First-principles data

| compound | symmetry | system | method | remark | result | experimental value |
|---|---|---|---|---|---|---|
| tristrontium dibismuthide | P-3m1, No. 164 | - | HSE | - | calculated band gap 0.69 eV | - |
| Mg-Y-Ag compound MgYAg | P-62m, No. 189 | - | GGA-PBEsol | - | density of electronic states g(E) within roughly 0.4 eV on either side of the Fermi level 0.852 states/eV per atom | - |
| strontium orthogermanate | I4/mmm, No. 139 | - | r²SCAN | doubtful | harmonic average of the effective mass of holes over crystal directions 1.373 m₀ | - |
| Zr₃GeO₈ | I-42m, No. 121 | Fe replacing Ge, 1 in 4 | r2SCAN+rVV10 | - | ΔE_sub 2.42 eV | - |
| InGaAl2P4 | I-4 | Cd substituting for Al (site 2 of 2), 1 in 10 | r²SCAN | - | ΔE_sub 2.11 eV | - |
| potassium lithium antimonide K₅LiSb₂ | R-3m, No. 166 | Cd replacing Li, 1 in 4 | LDA | doubtful: it includes the strain energy of another functional's geometry | ΔE_sub 1.05 eV | - |
| Fe-Co-Ni compound Fe₄CoNi₃ | I4/mmm, No. 139 | Pt replacing Ni (next to 2 Co, 8 Fe and 2 Ni), 1 in 12 | GGA-PBEsol | - | density of electronic states g(E) within roughly 0.4 eV on either side of the Fermi level 1.044 states/eV per atom; near-EF spin polarization -19.55 %; net spin magnetization integrated over the cell 53.68 μB; largest local spin magnetic moment μ_spin 2.584 μB | - |
| Ba-Ir-Sn compound BaIr₂Sn₂ | I4/mmm, No. 139 | (100)-oriented surface, 8.9 Å film | optB88-vdW | - | density of electronic states g(E) within roughly 0.2 eV on either side of the Fermi level 0.535 states/eV per atom | - |
| Zr-V-Al compound Zr₂V₃Al | R-3m, No. 166 | Mo replacing Zr, 12.5% Mo | r2SCAN+SOC | - | density of electronic states g(E) within roughly 0.4 eV on either side of the Fermi level 1.346 states/eV per atom | - |
| Mg4Ag2Au4InHg | P2/m | - | GAM | - | mean atomic volume 19.7 A^3/atom | - |
| Sr-Cu-Al compound Sr₄Cu₂Al₃ | C2/m, No. 12 | (010)-oriented surface, 8.0 Å film | GGA-PBEsol | - | surface energy per unit area 0.80 J/m2 | - |
| CoVO4 | C2/m | (100) surface, 16.6 Å film | BEEF-vdW | - | electron affinity χ 7.64 eV | - |
| SrIn8 | I4/mmm | (100) surface, 19.6 Å film | LDA | doubtful: the cells may differ in a second way, such as a distortion that only some of them made, so their differences needn't come from the stated change | vacuum work function 3.92 eV | - |
| spinel cadmium aluminate | - | - | HSE | - | calculated band gap 4.51 eV | - |
| barium molybdenum telluride BaMo₆Te₈ | R-3, No. 148 | neutral native Te interstitial, 30-atom cell, from the pure elements | GGA-PBEsol | - | E_form 1.98 eV | - |
| Ba-Ca-Ga compound BaCaGa | P4/nmm, No. 129 | (101)-oriented surface, 17.2 Å film | r²SCAN | - | density of electronic states g(E) within roughly 0.2 eV on either side of the Fermi level 1.519 states/eV per atom | - |
| copper hafnium sulfide Cu₂HfS₃ | P2₁/m, No. 11 | (100)-oriented surface, 18.1 Å film | r²SCAN | - | surface energy per unit area 0.33 J/m2 | - |
| sodium molybdenum fluoride NaMoF₆ | Fm-3m, No. 225 | (001)-oriented surface, 4.2 Å film | GGA-PBEsol | - | surface energy per unit area 0.08 J/m2 | - |
| zirconium tantalum germanide Zr₂Ta₃Ge₄ | P2₁/c, No. 14 | Nb replacing Ta (14-fold site), 1 in 12 | GGA-PBEsol | - | density of electronic states g(E) within roughly 0.4 eV on either side of the Fermi level 0.376 states/eV per atom | - |
| titanium gold hydride Ti₃AuH₃ | Pm-3n, No. 223 | Sb replacing Au, 1 in 4 | HSE | - | density of electronic states g(E) within roughly 0.4 eV on either side of the Fermi level 0.332 states/eV per atom | - |
| Sc-Ta compound Sc₈Ta | I4/mmm, No. 139 | (001)-oriented surface, 6.7 Å film | SOGGA | - | density of electronic states g(E) within roughly 0.2 eV on either side of the Fermi level 2.086 states/eV per atom | - |
| MgLi₂GeTe₄ | I-4, No. 82 | neutral Cu interstitial, 32-atom cell | HSE | - | calculated largest spacing between adjacent energy levels near the Fermi level 1.439 eV; calculated energy gap between occupied and unoccupied states 0.000 eV | - |
| VCr2Pt8 | Immm | (001) surface, 5.8 Å film | GGA-PBEsol | - | surface energy per unit area 2.29 J/m2 | - |
| Ti-Rh-Ga compound TiRh₅Ga₄ | P4/mmm, No. 123 | - | GGA-PBEsol | - | density of electronic states g(E) within roughly 0.2 eV on either side of the Fermi level 0.443 states/eV per atom; shear modulus (VRH average) 79.93 GPa; Young's modulus (Voigt–Reuss–Hill average) 213.0 GPa; stiffness matrix element C11 329.7 GPa; stiffness matrix element C12 130.9 GPa; stiffness matrix element C13 175.1 GPa | - |
| Ti-Ta-Mo compound TiTaMo₄ | Cmmm, No. 65 | - | v2-sregTM | - | density of electronic states g(E) within roughly 0.2 eV on either side of the Fermi level 0.585 states/eV per atom | - |
| Mg-Rh-Cu-In compound Mg₃RhCu₂In₃ | P-62m, No. 189 | (10-10)-oriented surface, 13.1 Å film | MACE-MPA-0 (machine-learned potential) | - | surface energy per unit area 0.73 J/m2 | - |
| (100) ditantalum silicide surface | I4/mcm, No. 140 | 12.3 Å film | GGA-PBEsol | - | density of electronic states g(E) within roughly 0.2 eV on either side of the Fermi level 0.798 states/eV per atom | - |
| GaAl4N5 | I-4 | (100) surface, 7.0 Å film | TASK | - | calculated band gap 1.54 eV | - |
| niobium aluminum carbide Nb₃AlC | Cmcm, No. 63 | - | WC | doubtful: it includes the strain energy of another functional's geometry | E_form -0.49 eV atom⁻¹ | - |
| Zr4Ru | I4/m | (110) surface, 11.0 Å film | rev-vdW-DF2 | doubtful: it includes the strain energy of another functional's geometry | surface energy per unit area 1.73 J/m2 | - |
| Sc-Rh-Pd-Au compound Sc₄RhPd₂Au | R-3m, No. 166 | (10-10)-oriented surface, 4.0 Å film | HSE | - | calculated band gap 0.00 eV | - |
| chromium aluminum carbide | R3m, No. 160 | - | HISS | - | calculated band gap 0.00 eV | Cr2AlC (P63/mmc): band gap = 0 eV (a metal, no gap) |